First-principles data

trigonal Al1 Ga1 N1 P1 in P3m1, no. 156, +2.4% uniaxial strain along [11-20], other dimensions held by PBEsol (remark: without LO-TO splitting) → highest-frequency Γ mode without LO–TO splitting 655 cm-1
S3 Se3 Sn2 Ti1, atomically thin sheet by PBE (remark: doubtful) → E_vac − E_CBM 5.8 eV
cubic lead titanium oxide, started as Pm-3m by r²SCAN → average volume per atom 12 Å³ per atom [experiment: PbTiO3 (P4mm): volume = 12.66 Å³/atom (90 K, diffraction)]
monoclinic ordered Co₂Hf₀.₅Zr₀.₅Si₂ in C2/m, no. 12, -1.6% biaxial strain in the (001) plane by PBE+rVV10L → DOS near E_F (about ±0.2 eV) 0.521 states/eV per atom
rhombohedral ordered PbSe₀.₅Te₀.₅ in R3m, no. 160 by r2SCAN+rVV10 → calculated band-gap energy 0.7 eV [experiment: PbSe0.5Te0.5 (alloy, Fm-3m): band gap = 0.3 eV (300 K, optical gap)]
monoclinic tungsten molybdenum silicide W₂MoSi₆ in C2/m, no. 12 by PET-OMat-S (machine-learned potential) → E_form -0.4 eV atom⁻¹
wurtzite aluminium nitride in P6₃mc, no. 186 by PBE+D3(BJ) → calculated band-gap energy 4.2 eV [experiment: band gap = 6.0 eV (hexagonal)]
monoclinic ordered Ba₀.₅Sr₀.₅InAs in Pm, no. 6 by MACE-MPA-0 (machine-learned potential) → lowest optical phonon frequency at Γ (imaginary shown as negative) 53.78 cm-1